Simulation summary

* Bi7O5F11 (C2): rVV10 heat of formation -2.20 eV/atom
* CeCo3B2 (#191): LAK average volume per atom 11.7 Å3/atom [experiment: volume = 11.23 Å³/atom (diffraction)]
* IrSe2 (#62): r²SCAN+rVV10 energy of cohesion 4.75 eV/atom
* chalcopyrite ZnSiAs2: DFT (PBEsol) lattice parameter a 5.586 angstrom, lattice constant c 10.912 angstrom [experiment: a = 5.61, c = 10.88 Å]
* cadmoselite (CdSe): DFT (PBEsol) aggregate shear modulus 15.0 GPa, orientation-averaged Young's modulus 40.9 GPa, isotropic Poisson ratio ν 0.368, c11 72.8 GPa, c12 44.3 GPa, c13 37.4 GPa [experiment: shear modulus = 15 GPa (polycrystal, 298 K), Young's modulus = 50 GPa, Poisson's ratio = 0.37, C11 = 70.46 GPa (hexagonal, single crystal, 298 K), C12 = 45.16 GPa (hexagonal, single crystal, 298 K), C13 = 39.3 GPa (at room temperature, on a single crystal)]
* Eu3S4 (#220): r²SCANh calculated energy band gap 0.00 eV [experiment: optical gap = 1.7 eV (Th3P4 type, optical absorption edge)]
* marcasite RuP2: HSEsol average volume per atom 14.0 Å3/atom [experiment: volume = 14.42 Å³/atom (diffraction)]
* Pd2ZrGa (#225): RPBE average volume per atom 17.2 Å3/atom
* AlN (F-43m): DFT-LDA average volume per atom 10.2 Å3/atom [experiment: AlN (P63mc): volume = 10.43 Å³/atom (diffraction)]
* Sr4V2O4(Se2O5)(SeO3)4 (#43): revTPSS average volume per atom 15.4 Å3/atom [experiment: volume = 14.90 Å³/atom (296 K, diffraction)]
* chalcopyrite CuAlTe2, on the r2SCAN+rVV10 structure: HSE06 with spin-orbit coupling calculated lowest direct bandgap 2.05 eV [experiment: band gap = 2.06 eV (chalcopyrite, 300 K)]
* YbTe (#225): revPBE+D3 zone-centre transverse optical phonon frequency 131 1/cm [experiment: zone-centre TO phonon = 98 cm⁻¹ (IR)]
* trigonal Li2ZrF6: PBE+D3 calculated lowest direct bandgap 6.87 eV
* Sc3CrO6 (R-3): revPBE heat of formation -3.00 eV/atom
* perovskite KZnF3: HSE06+D3 calculated lowest direct bandgap 8.11 eV
* InI (#63): BLYP (remark: it relaxed far from the starting structure) ε_inf 3.34 [experiment: electronic permittivity = 7.7]